Formula; Space group; Case; Theory; Remark; Mean atomic volume [Å^3/atom]; lab value
sulfur; #139; -; r2SCAN+D3(BJ); -; 22.1; S (Fddd): volume 25.76 Å³/atom (298 K, diffraction)
Ti4Se3S; C2; -; r²SCAN; -; 16.5; -
Ta2CoIrGe2; #26; (100) plane strained biaxially by +1.2%; r²SCAN; -; 14.8; -
Ca2ZnSb2; C2/m; +2% biaxial strain in the (010) plane; MACE-MPA-0 (machine-learned potential); -; 28.5; -
HfNb6C2N5; #44; 8 GPa; r²SCAN; -; 10.8; -
Ge2Si; #139; I4/mmm symmetry prior to optimization; PET-MAD-S 1.6 (machine-learned potential); doubtful: it relaxed to a cell whose proportions differ from the given one's by over 8%; 19.2; -
CoFe7; Fm-3m; -; r2SCAN+rVV10; -; 11.8; -
PoBiBr; #156; +2% axial strain in the [11-20] direction; rev-vdW-DF2; -; 36.0; -
PtCo2CuRuAl5; Cm; -3% uniaxial strain along [010]; SevenNet-l3i5 (machine-learned potential); -; 14.0; -
BaCaSeTe; #8; -; r²SCAN; -; 34.6; -
Zr2AgNi3In2; #115; +1.5% axial strain in the [001] direction; SOGGA11; -; 17.5; -
Au2AlGaO4; #166; -; PBEsol; -; 11.5; -
Ta2NbMo3; #166; -; PET-MAD-S 1.6 (machine-learned potential); -; 17.1; -
anatase-type zirconium dioxide; #141; -; PET-OMAD-S+D3(BJ) (machine-learned potential); -; 14.0; ZrO2 (P21/c): volume 11.70 Å³/atom (diffraction)
SbSeO; #139; -; mBEEF; -; 19.2; -
Mg3TiRh4; #123; -; r²SCAN; -; 14.6; -